Formula & Space group & Case & Theory & Remark & Result & experiment \\
\hline
Al2B2N3Sb & R3m & - & DFT (LDA) & doubtful: it includes the strain energy of another functional's geometry & heat of formation -0.87 eV atom⁻¹ & - \\
L12 Pt3Sn & - & P = 7.5 GPa & DFT (r2SCAN) & - & electronic DOS in a window of about ±0.2 eV centered on the Fermi energy 0.275 states/eV per atom; ⟨vF⟩ 3.371 10⁵ m/s; temperature of fusion (T_fus) 1655 K & Pt3Sn (Pm-3m) at ambient pressure: melting point 1406 °C (approximate, congruent, thermal analysis) \\
PtOS & P3m1 & - & DFT-PBEsol & - & calculated lowest direct band-gap energy E_dir 1.107 eV & - \\
La4AgVO8 & Cmmm & - & DFT (r2SCAN) & - & magnetization M 0.00 μB per atom & - \\
Cd2CrP2O9 & Cc & - & PBE+U & - & magnetization M 0.14 μB per atom & - \\
Sc2BiSbSe4Te2 & - & sheet, +2% in-plane biaxial strain & DFT (r2SCAN) & doubtful & IP 4.86 eV & - \\
ZrSiO4 (zirconium silicate) & F-43m & - & SevenNet-l3i5 (machine-learned potential) & - & cell volume per atom 24.1 Å³/atom & ZrSiO4 (I41/amd): volume 10.90 Å³/atom (diffraction) \\
NbMoCN & P3m1 & +2.4% biaxial (0001) strain at constant perpendicular cell length & AM05 & - & electronic DOS in a window of about ±0.2 eV centered on the Fermi energy 0.358 states/eV per atom; E_strained − E_unstrained 26.47 meV per atom; mean in-plane normal stress in the tension-positive convention 16.26 GPa & - \\
KLiTaNbO6 & R3 & - & MACE-MPA-0+D3(BJ) (machine-learned potential) & - & cell volume per atom 12.5 Å³/atom & - \\
BaSrZr2O6 & Cmcm & - & DFT (r2SCAN) & - & a-axis length 8.302 Å; lattice constant b 8.366 Å; c 8.310 Å; D_calc 5.793 g/cm3; average nearest-neighbor distance 2.225 Å; minimum first-shell distance around O 2.096 Å & - \\
Li4SnS3O & Cmc2_1 & - & DFT-PBE & - & cell volume per atom 17.6 Å³/atom & - \\
Ge2Sn & P3m1 & -2.25% (0001) biaxial strain & DFT-PBE & - & electronic DOS in a window of about ±0.4 eV centered on the Fermi energy 0.164 states/eV per atom; mean in-plane normal stress in the tension-positive convention -2.637 GPa & - \\
LaBiSc2O6 & P4/mmm & - & SevenNet-l3i5 (machine-learned potential) & - & cell volume per atom 13.7 Å³/atom & - \\
YAH (yttrium orthoaluminate) & - & - & DFT-PBE & - & cell volume per atom 12.1 Å³/atom & volume 12.34 Å³/atom (diffraction) \\
PbCdS2O6 & Pm & +3% uniaxial strain along [001] & DFT (LDA) & - & cell volume per atom 12.8 Å³/atom & - \\
α-quartz silica & P3_221 & - & DFT-PBE & - & heat of formation -2.76 eV atom⁻¹ & formation enthalpy -910.9 kJ/mol (298 K, Kubaschewski thermochemical tables) \\